Q: What does N12 give for the (110) surface of inverse Heusler Mn2CoGa [F-43m] (6.0 Å film) (remark: doubtful)?
A: The work function is 4.37 eV.

Q: What does DFT (PBEsol) give for Mn substituting for Al in Pt3Al [P4/mbm] (1 in 8)?
A: The average DOS within approximately ±0.4 eV of the Fermi level is 0.602 states/eV per atom, the spin polarisation of the electronic states near the Fermi level is 9.90 %, the net spin magnetization integrated over the cell is 4.526 μB and the largest atomic spin magnetic moment is 3.759 μB.

Q: What does hybrid DFT (HSE06) give for Rh5W3 [Amm2]?
A: The average DOS within approximately ±0.4 eV of the Fermi level is 0.555 states/eV per atom.

Task: estimate the DFT-LDA result for GaIn2BSb4 [Pm].
Answer: average DOS within approximately ±0.4 eV of the Fermi level 0.135 states/eV per atom and InBSb2–InGaSb2 mixing energy (P3m1 endmembers as reference) -1.095 meV atom⁻¹

Task: estimate the DFT (PBEsol) result for the (010) surface plane of Mo6WNb3 [P21/m] (slab thickness = 4.5 Å).
Answer: average DOS within approximately ±0.2 eV of the Fermi level 1.296 states/eV per atom

Task: estimate the WC result for the (11-20) surface plane of AlB2 [P6/mmm] (slab thickness = 4.5 Å).
Answer: average DOS within approximately ±0.2 eV of the Fermi level 0.313 states/eV per atom

Task: estimate the DFT (r2SCAN) result for VNb3O8 [C2/m].
Answer: average distance d_avg from V to the 4 nearest atoms 2.080 Å and average distance d_avg from Nb to the 4 nearest atoms 1.924 Å

Task: estimate the DFT (PBEsol) result for the (11-20) surface plane of OsCrTlO6 [P312] (slab thickness = 7.6 Å).
Answer: IP 6.01 eV

Task: estimate the PET-MAD-S 1.6+D3(BJ) (machine-learned potential) result for Al7GaP4As4 [Cm].
Answer: bulk modulus B 76 GPa

Task: estimate the DFT (PBEsol) result for an arsenic substitutional on oxygen (As_O) in YLaO3 [P-6m2] (1/18 substitution).
Answer: ΔE_sub 7.21 eV

Q: What does PBEsol+D3(BJ)+U give for Zn2EuSi2 [Fmmm]?
A: The total magnetic moment per atom is 1.40 μB per atom.

Q: What does DFT-LDA give for the (001) surface plane of SnFe8 [I4/mmm] (slab thickness = 7.1 Å)?
A: The total magnetic moment per atom is 2.09 μB per atom.

Q: What does DFT (PBEsol) give for GaAlCuLiSe4 [I-4] (remark: doubtful)?
A: The direction-averaged hole mass mh (harmonic mean) is 0.444 m_e.

Task: estimate the RS-DDH result for NiBaO3 [P63mc].
Answer: calculated max. energy gap near EF 3.391 eV and calculated energy gap between occupied and unoccupied states 3.391 eV

Task: estimate the hybrid DFT (HSE06) result for a phosphorus substitutional on nitrogen (P_N) (6-fold site) in TiCaN2 [Pmmn] (1/16 substitution) (remark: doubtful: it includes the strain energy of another functional's geometry).
Answer: ΔE_sub 1.08 eV

Q: What does AM05 give for W4Mo3 [C2/m]?
A: The average DOS within approximately ±0.4 eV of the Fermi level is 0.546 states/eV per atom.

Q: What does hybrid DFT (HSE06) give for the (100) surface plane of Li2RbF3 [I4/mmm] (slab thickness = 7.7 Å)?
A: The calculated band gap is 7.51 eV.

Task: estimate the MACE-MPA-0 (machine-learned potential) result for a neutral sulfur-on-tin antisite defect (S_Sn) (site 2 of 4) in Sn4S3Se2Te3 [P3m1] (36-atom supercell, elemental reference states) (remark: doubtful: it includes the strain energy of another functional's geometry).
Answer: formation energy 1.81 eV

Q: What does SG4 give for the (001) surface plane of Zn2YGe2 [Cmcm] (slab thickness = 7.9 Å)?
A: The work function is 3.89 eV.

Q: What does DFT (r2SCAN) give for Y5Ge3 [P63/mcm]?
A: The a-axis lattice constant is 8.498 Å and the cell parameter along the c axis is 6.441 Å.
As measured, Y5Ge3 (P63/mcm) has a = 8.47, c = 6.35 Å (hexagonal).

Task: estimate the r2SCAN+rVV10 result for a neutral Zr-on-Sn antisite (site 3 of 5) in ScZr4Ni5Sn5 [R3m] (45-atom cell) (remark: doubtful: the average over energy may be far from the value at the Fermi level itself, and can even change the other way).
Answer: average DOS within approximately ±0.4 eV of the Fermi level 0.397 states/eV per atom

Q: What does DFT (PBEsol) give for Zr3In2Al [P4/mmm]?
A: The enthalpy of formation is -0.42 eV per atom.

Task: estimate the mBEEF result for Sc8MnFeAl6 [I4/mmm] (remark: doubtful: it includes the strain energy of another functional's geometry).
Answer: enthalpy of formation -0.39 eV per atom

Q: What does hybrid DFT (HSE06) give for SnSc2Zr [P4/mmm]?
A: The calculated band gap is 0.00 eV.

Task: estimate the DFT-LDA result for the (11-20) surface plane of AuPd3Mg4 [R-3m] (slab thickness = 11.2 Å).
Answer: average DOS within approximately ±0.2 eV of the Fermi level 0.347 states/eV per atom

Q: What does DFT (r2SCAN) give for NiCoZr3Si3 [Amm2]?
A: The a-axis lattice constant is 12.92 Å, the length of lattice vector b is 3.833 Å and the cell parameter along the c axis is 10.01 Å.

Task: estimate the DFT (r2SCAN) result for TiZrLu2O7 [Imma].
Answer: average volume per atom 12.1 Å³ per atom

Task: estimate the DFT (r2SCAN) result for an antimony substitutional on tellurium (Sb_Te) in Ga2CuAgSe2Te2 [C2] (1/10 substitution).
Answer: ΔE_sub 1.11 eV

Task: estimate the r2SCAN+SOC result for In2Ti6N [Fm-3m] (remark: doubtful: it includes the strain energy of another functional's geometry).
Answer: enthalpy of formation -0.62 eV per atom

Task: estimate the hybrid DFT (HSE06) result for a sulfur substitutional on selenium (S_Se) in Bi2Sc3Se [C2/m] (1/6 substitution).
Answer: average DOS within approximately ±0.4 eV of the Fermi level 0.346 states/eV per atom

Q: What does DFT (r2SCAN) give for a lithium substitutional on aluminum (Li_Al) in orthorhombic AlAgO2 (1/8 substitution)?
A: The a-axis lattice constant is 5.421 Å, the length of lattice vector b is 6.925 Å, the cell parameter along the c axis is 5.384 Å, the ⟨dNN⟩ (dopant site, 4-fold coordination) is 1.904 Å and the volumetric strain based on volume per atom is -0.795 %.

Task: estimate the hybrid DFT (HSE06) result for Au substituting for Ge in GeI2 [P63mc] (1 in 8).
Answer: calculated max. energy gap near EF 1.622 eV, calculated energy gap between occupied and unoccupied states 0.720 eV, net spin magnetization integrated over the cell 1 μB and largest atomic spin magnetic moment 0.286 μB
Experimentally, undoped GeI2 (P-3m1) has a band gap of 2.59 eV (optical measurement).